Calculated properties

Within r2SCAN+rVV10, Li9Zn2Si4 (R3m) is found to have a volume of 14.8 A^3/atom.
Within r2SCAN+rVV10, RhTaO4 (P-421m) is found to have a wavenumber of the softest optical phonon of 120 cm⁻¹ and a top of the phonon spectrum at Γ with the LO–TO correction applied of 852 cm⁻¹.
Within PBEsol, Reuss's bound at 300 K, Ca3Mg3CuTl2 (P-62m) is found to have a Reuss-averaged bulk modulus at 300 K (PBEsol) of 36.7 GPa.
Within HSE06+D3, AgHgGaTe3 (C222_1) is found to have an E_f of -0.27 eV per atom.
rock-salt ZnO was studied in r2SCAN, Reuss's bound at 300 K, where its r2SCAN Reuss-averaged bulk modulus at 300 K equals 181.6 GPa. As measured, it has a bulk modulus of 194 GPa (powder, 300 K, high-pressure X-ray diffraction).
Within r2SCAN+rVV10, CsAlTe2 (I-4m2) is found to have a density ρ of 4.79 g/cm³, an energy relative to the most stable decomposition products of 62 meV per atom and an atomisation energy per atom of 3.32 eV per atom.
Zr2Ir (I4/mcm) was studied in r2SCAN+rVV10, where its charge-current spin polarization Pj (majority spin positive) equals 0.0 %.
Zr5CSb3 (P63/mcm) was studied in a learned potential, quasi-harmonic to first order, on a structure that the potential relaxed and DFT didn't, where its MLIP-predicted c-axis CTE at 300 K equals 12.8 10⁻⁶/K.
Within r2SCAN+D4, ZrTe2Se (P2_1/m) is found to have a volume of 28.4 A^3/atom.
Within PBEsol, Au2Ga2Sb (I4/mmm) (wavelength: 633, thickness: 10) is found to have a spectrally averaged (400–700 nm) volume-normalised absorption of a small nanosphere in water of 9.6 μm² per μm³, a spectrally averaged (700–1350 nm) volume-normalised absorption of a small nanosphere in water of 2.6 μm² per μm³ and a mean imaginary relative permittivity ε″ due to interband transitions in the 800–2500 nm range of 56.2.
Within r²SCAN, FeCr2Se4 (C2/m) is found to have an E_f of -0.69 eV per atom.
Within r2SCAN+D4, GeAsS (C2/m) is found to have a calculated Eg (direct) of 1.03 eV.
Within r2SCAN+D4, BrCl (Cmcm) is found to have a chain binding energy of 64 meV/Å.
Within r2SCAN+rVV10, α-CuAlCl4 is found to have an electron density-of-states effective mass of 0.40 m0, an effective electron mass mn* in the direction of lowest mass of 0.39 m0, a heaviest principal electron mass of 0.42 m0, a vertical energy gap from the conduction band edge to the next band up of 1.29 eV, a valence-band DOS effective mass of 7.89 m0 and a minimum eigenvalue of the hole effective-mass tensor of 10.35 m0.
Within r2SCAN+rVV10, Ag2CdTeI2 (Imm2) is found to have an electron density-of-states effective mass of 0.16 m0, an effective electron mass mn* in the direction of lowest mass of 0.16 m0, a heaviest principal electron mass of 0.18 m0, a vertical energy gap from the conduction band edge to the next band up of 2.15 eV, a valence-band DOS effective mass of 1.29 m0 and a minimum eigenvalue of the hole effective-mass tensor of 0.45 m0.
Mg2PdH2 (I4/mmm) was studied in PBEsol, where its E_f equals -0.31 eV per atom.
LiBeGe2P (P3m1) was studied in r²SCAN, where its calculated band-gap energy equals 0.53 eV.
Within PBEsol, quasi-harmonic to first order, LiHg2Cd (Cmcm) is found to have a direction-averaged linear CTE at 300 K from PBEsol of 33.2 10⁻⁶/K and a GGA-PBEsol mean Grüneisen coefficient at 300 K of 2.36.
SnO (Iba2) was studied in r2SCAN+rVV10, averaged at 300 K, where its average hole effective mass equals 0.77 m0.
LaTh2 (R-3m) was studied in isotropic Eliashberg theory in PBEsol, where its superconducting Tc within the isotropic approximation to Eliashberg theory equals 2.9 K.
CaCdSn (P-62m) (compare: structure) was studied in RPBE, where its RPBE equilibrium volume equals 28.33 A^3/atom and its ΔEf (RPBE) equals -0.473 eV per atom.
TlBO3 (R-3c) (temperature: 300) was studied in Boltzmann equation in PET-MAD, on a structure that the potential relaxed and DFT didn't, where its average κL at 300 K (MLIP, BTE) equals 6.21 W/m-K, its lattice thermal conductivity along the most conductive direction at 300 K from the Boltzmann transport equation with a machine-learned potential equals 6.49 W/m-K, its lattice thermal conductivity along the least conductive direction at 300 K (BTE, machine-learned potential) equals 6.06 W/m-K, its κL anisotropy (max/min) at 300 K from the phonon BTE with an ML potential equals 1.07, its mean lattice contribution to the thermal conductivity at 300 K with all elements monoisotopic (Boltzmann equation, machine-learnt potential) equals 6.24 W/m-K and its mean frequency-normalised phonon linewidth at 300 K from MLIP-based Boltzmann transport equals 2.0 %.
Li2PtH6 (Fm-3m) was studied in r²SCAN, where its highest Γ-point phonon frequency without LO–TO splitting equals 2209 cm⁻¹, its wavenumber of the softest optical phonon equals 56 cm⁻¹ and its vibrational frequency of hydrogen moving in phase with its own copies equals 1325 cm⁻¹.
Within r2SCAN+rVV10, K2CaAs2 (Immm) is found to have an E_f of -0.70 eV per atom.
Within r2SCAN+rVV10, NaHgP (P63/mmc) is found to have a net magnetic moment μ of 0.00 μ_B/atom.
Within r2SCAN+rVV10, averaged at 300 K, orthorhombic Sr2Ge (Pnma) is found to have an average hole effective mass of 0.62 m0.
Na2Be(CO3)2 (C2) was studied in r2SCAN, of the electrons alone, at long wavelengths, where its refractive index n equals 1.487 and its double refraction equals 0.080.
Within r2SCAN+U, RbSrCo2O4 (I-4) is found to have a volume of 14.9 A^3/atom.
Within B3LYP, KNbN2 (I-42d) is found to have an E_f of -1.00 eV per atom.
Within r²SCAN, CsNb2HO5 (P2) is found to have a density ρ of 5.04 g/cm³, an energy relative to the most stable decomposition products of 127 meV per atom and an atomisation energy per atom of 5.69 eV per atom.
Within PBEsol, SrMg4Sb (Cmcm) is found to have an E_f of -0.35 eV per atom.
CaTm2S4 (Pnma) was studied in r²SCAN (remark: 4f moments left out), where its net magnetic moment μ equals 0.00 μ_B/atom.